With GGA-PBEsol, we obtain for SnGe2Te6 (C2/c) (remark: without LO-TO splitting) a highest optical phonon frequency at Γ of 231 1/cm. With PET-MAD-S 1.6 (machine-learned potential), we obtain for TlInS (Cmcm) (in the unit cell of KInS) a wavenumber of the lowest-lying optical phonon at the Brillouin zone centre (negative if imaginary) of 20.99 1/cm. Calculations on 21R-silicon carbide (R3m) (uniaxial [1-100] strain of +1.2%) with GGA-PBEsol yield an average volume per atom of 10.4 Å³/atom. Experiment gives unstrained SiC (P3m1) a volume of 10.35 Å³/atom (diffraction). With HSE06 hybrid DFT, we obtain for Mg2HgZn2Se5 (R3m) (uniaxial [11-20] strain of +3%) a wavenumber of the lowest-lying optical phonon at the Brillouin zone centre (negative if imaginary) of 23.69 1/cm. Calculations on ScSb (P63/mmc) with r2SCAN meta-GGA yield an average volume per atom of 26.0 Å³/atom. Experimentally, ScSb (Fm-3m) has a volume of 25.14 Å³/atom (diffraction). Calculations on TaPd (P4/nmm) (under biaxial strain of +1.5% in the (001) plane) with EAM (force field) yield an energy difference ΔE with respect to the unstrained lattice of 2.267 meV/atom and an average of the two in-plane principal stresses (tension taken as positive) of 1.448 GPa. Calculations on HRhS2 (Pmn21) (under biaxial strain of -1% in the (010) plane) with HSE06+D3 (remark: doubtful: the k-points may have missed a band edge, or a crossing of bands) yield a calculated E_gap of 1.53 eV. Calculations on Ca3Sb2S4Te2 (R-3m) with HSE06+D3(BJ) yield a calculated E_gap of 1.40 eV. Calculations on B2 MnPd (Pm-3m) (+1% biaxial strain in the (110) plane) with mBEEF (remark: not the ground state; doubtful) yield an average electron speed at the Fermi level of 5.419 10⁵ m/s. With GGA-PBEsol, we obtain for CaLu3 (P-6m2) (remark: doubtful) an e-ph resistivity at 300 K (I ∥ ab) of 138.0 μΩ·cm, a 300 K lattice-scattering resistivity along c of 207.7 μΩ·cm, an electron-phonon coupling parameter of 0.767 and an electronic mean free path ℓ at 300 K of 1.544 nm. Calculations on TiSn3S6Te2 (P3m1) (uniaxial [11-20] strain of -1.5%) with HSE06+D3(BJ) yield a calculated E_gap of 0.00 eV. Calculations on La3H2FCl6 (Cm) with vdW-DF2 yield an average volume per atom of 24.6 Å³/atom.